Computed values

formula; space group; method; compression modulus [GPa]; experiment
ordered Mg0.8Zn0.2O; C2/m, monoclinic; r2SCAN; 171; -
LaInO; P4/nmm; r2SCAN+rVV10; 60; -
Sr3Fe3TaSi2O14; P321, trigonal; r2SCAN+U; 98; -
BaInAs; Pnma, orthorhombic; r2SCAN+rVV10; 40; -
Zr4CoAg; P4/mmm, tetragonal; r2SCAN; 111; -
Th2Tl; I4/mcm, tetragonal; r2SCAN; 70; -
Ca2Pd2Bi; Fdd2, orthorhombic; r2SCAN; 59; -
spinel magnesium orthogermanate; -; r2SCAN; 177; bulk modulus 179 GPa (spinel, single crystal, 298 K, adiabatic)
Cu6Mn9O20; P-1, triclinic; r2SCAN+U; 163; -
half-Heusler TaRuSb; -; r2SCAN; 192; -
LuBeGe; P-6m2, hexagonal; r2SCAN; 100; -
BiNiO3; P21/c; r2SCAN; 148; -
Ge2Te3; P-1, triclinic; r2SCAN+rVV10; 14; -
ZnGa2GeN4; Pmn2_1, orthorhombic; r2SCAN+rVV10; 196; -
KH; Fm-3m; r2SCAN; 15; bulk modulus 15.6 GPa (powder, high-pressure X-ray diffraction)
YbSi2; P6/mmm; r2SCAN; 80; -
BeCdSn2As4; I-42m; r2SCAN+rVV10; 65; -
Sc6ZnTe2; P-62m, hexagonal; LDA; 83; -
strontium orthogermanate; P2_1/c, monoclinic; r2SCAN+rVV10; 91; -
Pd; Fm-3m; PBEsol; 205; bulk modulus 189 GPa (fcc)
LiNbO3-type zinc metastannate; -; r2SCAN; 195; -
Sn2Sb2Te4S; P-3m1; r2SCAN+rVV10; 36; -
NaPd2Te3; P-3m1, trigonal; r2SCAN; 28; -
ScNiGa3; Pnma, orthorhombic; r2SCAN; 107; -